DFT results

crystal & symmetry & case & theory & result & measured \\
\hline
RbTlTe & No. 62 & - & GGA-PBEsol & mean electron effective mass 0.57 m_e & - \\
In3AlP3Sb & No. 38 & - & r2SCAN meta-GGA & shear modulus (Hill average) 33.69 GPa; Young's modulus (Hill average) 86.04 GPa; Poisson's ratio (Hill average) 0.277; Vickers hardness (empirical estimate) 5.087 GPa; longitudinal speed of sound in a polycrystal 4.879 km/s & - \\
rhombohedral LiNiO2 & - & biaxially strained by +3.6% in the (0001) plane, cell otherwise fixed & SevenNet-0 (machine-learned potential) & energy relative to the unstrained cell 19.37 meV/atom; mean in-plane stress, positive in tension 9.622 GPa & - \\
Te & Pm-3m & - & r2SCAN meta-GGA & volume 32.5 Å³/atom & Te (P3121): volume 34.00 Å³/atom (diffraction) \\
W2S3Se & No. 11 & - & HSE06 hybrid DFT & calculated smallest direct gap 1.876 eV & - \\
Al4PAs2Sb & No. 25 & under uniaxial strain of -0.5% in the [001] direction & HSE06@PBE & calculated smallest direct gap 1.618 eV & - \\
CdZnO2 & R3m & +3% uniaxial strain along [0001] & GGA-PBE & volume 14.7 Å³/atom & - \\
MgCd2ZnSe4 & No. 47 & P = 3 GPa & GGA-PBE & calculated band gap 0.00 eV & - \\